Simulation summary

Zr2N2S [P-3m1] by HSE06 => theoretical direct band gap 2.618 eV
(311)-oriented Si surface, 6.6-Å-thick slab passivated with hydrogen by PBEsol => theoretical direct band gap 1.761 eV; vs measured: bulk Si (Fd-3m): smallest direct gap 3.43 eV (0 K, at zone centre)
AlVO4 [C2/m] by HSE06 => theoretical direct band gap 3.832 eV
Cs2RbGaF6 [Fm-3m] by r2SCAN+rVV10+SOC => theoretical direct band gap 6.933 eV
Pb4SnSe2Te3 [Cm] by HSEsol => theoretical direct band gap 0.817 eV
RbO4Br [Pnma], (100) surface, 14.1 Å film by MGGAC => theoretical direct band gap 4.915 eV
Ga4P3Sb [Cm] by LDA => theoretical direct band gap 0.185 eV
(010)-oriented AuAlS2 surface [P2/c], 7.1 Å thin film by PBEsol => theoretical direct band gap 1.401 eV
Sr2CeO4 [Pbam] by HSE06 => theoretical direct band gap 4.386 eV
(100)-oriented Sn3Ge2Si surface [I-4m2], 4.3-Å-thick slab passivated with hydrogen by LDA => theoretical direct band gap 1.653 eV
Cs2PbZn2S4 [C2/m] by r2SCAN+SOC => theoretical direct band gap 1.974 eV
(010)-oriented MgBe2Te3 surface [Cc], 12.6 Å thin film by HSE06 => theoretical direct band gap 2.944 eV
BaTiO3 [P21/m], (001) surface, 12.6 Å film by HSE06 => theoretical direct band gap 5.329 eV; vs measured: bulk BaTiO3 (tetragonal, P4mm): smallest direct gap 3.05 eV (single crystal, 298 K, from k^2 extrapolation, optical absorption edge)
Rb2H2Te [C2/c], (010) surface, 11.8 Å film by r2SCAN => theoretical direct band gap 2.796 eV
(010)-oriented HgZn3STe3 surface [Amm2], 21.2 Å thin film by HSE06 => theoretical direct band gap 0.971 eV
(100)-oriented MgZn2SSe2 surface [I-4m2], 9.9 Å thin film by HSE06 => theoretical direct band gap 3.182 eV
Rb5H3Cl2 [C2/m], (100) surface, 6.2 Å film by HSE06 => theoretical direct band gap 3.401 eV
CsNa2CuS2 [I4/mmm] by PBEsol => theoretical direct band gap 2.435 eV
W2S3Se [P21/m] by HSEsol => theoretical direct band gap 1.899 eV
(11-20)-oriented BeCdHgS3 surface [P3m1], 7.8 Å thin film by HSE06 => theoretical direct band gap 2.578 eV
(11-20)-oriented InAl3PAs3 surface [R3m], 10.1 Å thin film by r2SCAN => theoretical direct band gap 1.569 eV
(100)-oriented In3P2As surface [Pmn21], 6.3 Å thin film by HSE06 => theoretical direct band gap 1.603 eV
InGaSSe [Pmn21], (100) surface, 5.8 Å film by PBEsol => theoretical direct band gap 0.616 eV
Cs2BeO2 [C2/m], (010) surface, 8.8 Å film by HSE06 => theoretical direct band gap 2.895 eV
(11-20)-oriented InAl3P2Sb2 surface [R3m], 8.4 Å thin film by N12-SX => theoretical direct band gap 1.879 eV
Ag2TlAsS4 [I222] by HISS => theoretical direct band gap 2.275 eV
(11-20)-oriented MgCd3S2Se2 surface [R3m], 10.5 Å thin film by HSE06 => theoretical direct band gap 2.499 eV
CoPSe [P213] by HSEsol => theoretical direct band gap 1.971 eV
(11-20)-oriented Cd4ZnS5 surface [R3m], 6.1 Å thin film by r2SCAN => theoretical direct band gap 2.256 eV
zircon-type ScVO4 [I41/amd] by GW (G₀W₀@PBE) => theoretical direct band gap 4.771 eV; vs measured: optical gap 3.49 eV (77 K, lowest band of the luminescence excitation spectrum)
(010)-oriented SrTaF7 surface [P21/m], 14.4 Å thin film by HSE12s => theoretical direct band gap 8.116 eV
(110)-oriented Ba2CaWO6 surface [Fm-3m], 11.8 Å thin film by PBEsol => theoretical direct band gap 2.920 eV; vs measured: bulk Ba2CaWO6 (I4/m): band gap 3.6 eV (powder, diffuse reflectance)